{"compound": "GaAuSe₂", "space_group": "No. 156", "method": "r2SCAN", "remark": "doubtful", "Fermi-surface average of vF [10⁵ m/s]": 3.500}
{"compound": "L10 CuNi", "space_group": "No. 123", "method": "PBEsol", "Fermi-surface average of vF [10⁵ m/s]": 2.929}
{"compound": "GaInTe₂", "space_group": "No. 12", "method": "r2SCAN", "remark": "doubtful", "Fermi-surface average of vF [10⁵ m/s]": 8.422}
{"compound": "L12 CuPt3", "space_group": "Pm-3m", "system": "+2.4% shear strain between [110] and [001]", "method": "LDA", "remark": "doubtful", "Fermi-surface average of vF [10⁵ m/s]": 4.155, "shear stress τ [GPa]": 2.966}
{"compound": "Ag2CoAl", "space_group": "P4/mmm", "method": "rev-vdW-DF2", "Fermi-surface average of vF [10⁵ m/s]": 3.087}
{"compound": "SnZnS2", "space_group": "P4/mmm", "method": "r2SCAN", "remark": "doubtful", "Fermi-surface average of vF [10⁵ m/s]": 8.289}
{"compound": "ZrHfN₂", "space_group": "No. 187", "method": "PBE", "remark": "doubtful", "Fermi-surface average of vF [10⁵ m/s]": 5.672}
{"compound": "PbAgCoFe", "space_group": "No. 216", "method": "WC", "Fermi-surface average of vF [10⁵ m/s]": 2.944, "largest atomic spin magnetic moment [μ_B]": 2.863}
{"compound": "CuAu I", "system": "(001) in-plane biaxial strain of -0.5%", "method": "r2SCAN", "remark": "doubtful", "Fermi-surface average of vF [10⁵ m/s]": 10.09, "strain-induced change in total energy [meV atom⁻¹]": 0.311}
{"compound": "ZrS₂", "space_group": "No. 225", "method": "WC", "Fermi-surface average of vF [10⁵ m/s]": 3.480}
{"compound": "FeMnVTi", "space_group": "No. 99", "system": "at a pressure of 2.5 GPa", "method": "PBEsol", "Fermi-surface average of vF [10⁵ m/s]": 3.545}
{"compound": "Zr₂AsO", "space_group": "No. 166", "system": "at a pressure of 7.5 GPa", "method": "PBEsol", "Fermi-surface average of vF [10⁵ m/s]": 4.620}
{"compound": "Al₃Ag", "space_group": "No. 123", "method": "SCAN", "remark": "doubtful", "Fermi-surface average of vF [10⁵ m/s]": 11.30}
{"compound": "dhcp Al", "space_group": "P63/mmc", "method": "PW91", "remark": "doubtful", "Fermi-surface average of vF [10⁵ m/s]": 12.56}
{"compound": "MnTe", "space_group": "No. 194", "system": "(112̄0) in-plane biaxial strain of +0.5%", "method": "PBE+rVV10L", "Fermi-surface average of vF [10⁵ m/s]": 3.436, "largest atomic spin magnetic moment [μ_B]": 3.725, "experiment": "MnTe (P63/mmc): ordered moment 4.62 μB (for Mn, at 2 K, by neutron diffraction, on a single crystal)"}
{"compound": "CsCl-type CuGd", "method": "PBE", "Fermi-surface average of vF [10⁵ m/s]": 4.219, "largest atomic spin magnetic moment [μ_B]": 6.813}